First-principles data

Q: What does DFT-PBE give for Ni$_4$GeSi$_3$ (space group R3) ((0001) biaxial strain, ε = -3.6%)?
A: The cell length a is 6.203 Å, the lattice parameter c is 8.403 Å, the D$_{calc}$ is 6.969 g/cm³, the average nearest-neighbor distance is 2.349 Å, the d$_{min}$(Ge–first shell) is 2.438 Å and the maximum distance from Ge to its first-shell neighbors is 2.593 Å.

Task: estimate the DFT-PBEsol result for Au (remark: doubtful).
Answer: stiffness matrix element C11 192.8 GPa, stiffness matrix element C12 166.4 GPa, ν$_H$ 0.435 and longitudinal wave speed c$_L$ in a polycrystal 3.278 km/s
When it is measured, the C11 is 191 GPa (cubic, single crystal, 298 K, adiabatic), the C12 is 161 GPa, the Poisson's ratio is 0.42 (fcc, as drawn) and the longitudinal speed of sound is 3.24 km/s (polycrystal, 295 K).

Q: What does r2SCAN+rVV10 give for TaMoSe$_3$Te (space group P3m1)?
A: The density of electronic states g(E) within roughly 0.2 eV on either side of the Fermi level is 0.466 states/eV per atom.

Q: What does PET-OMAD-S (machine-learned potential) give for NbMoSi$_4$ (space group Cmme)?
A: The formation energy per atom is -0.57 eV/atom.

Task: estimate the HSE03 result for a nanosheet of HfSSe.
Answer: calculated bandgap 1.25 eV

Task: estimate the DFT-PBE result for NiAu (space group P4/mmm) ((001)-layered antiferromagnetic order).
Answer: volume 14.3 Å³ per atom

Q: What does revPBE give for FeCoSi$_4$ (space group Fd-3m)?
A: The calculated bandgap is 0.00 eV.

Task: estimate the Stillinger-Weber (force field) result for Cd$_3$ZnS$_4$ (space group P3m1) (+2.4% biaxial strain in (0001), no Poisson relaxation).
Answer: strain energy E$_s$ 13.98 meV atom⁻¹ and average in-plane stress (tensile positive) 3.819 GPa

Task: estimate the DFT-PBEsol result for Hf$_5$Al$_2$C$_3$ (space group R-3m).
Answer: D$_{calc}$ 10.53 g/cm³, average nearest-neighbor distance 2.390 Å, cell length a 3.253 Å, lattice parameter c 50.72 Å and mean distance between the Hf site and its first-shell neighbors 2.263 Å

Task: estimate the DFT (LDA) result for CdZn$_3$O$_4$ (space group C2/m) (in the MgZn$_3$O$_4$ lattice).
Answer: average nearest-neighbor distance 2.048 Å and Cd-site bond length averaged over the 6 nearest neighbours 2.205 Å

Task: estimate the DFT (LDA) result for a nanosheet of InTe (both in-plane lattice constants changed by +2%) (remark: without LO-TO splitting).
Answer: top zone-centre optical mode 206 cm⁻¹

Task: estimate the DFT-PBEsol result for Fe$_5$CoNi$_2$B$_8$ (space group Pm) (+2% uniaxial strain parallel to [100]).
Answer: cell length a 5.342 Å, b-axis length 2.955 Å, lattice parameter c 7.837 Å, D$_{calc}$ 7.275 g/cm³, average nearest-neighbor distance 1.945 Å and d$_{min}$(Co–first shell) 2.090 Å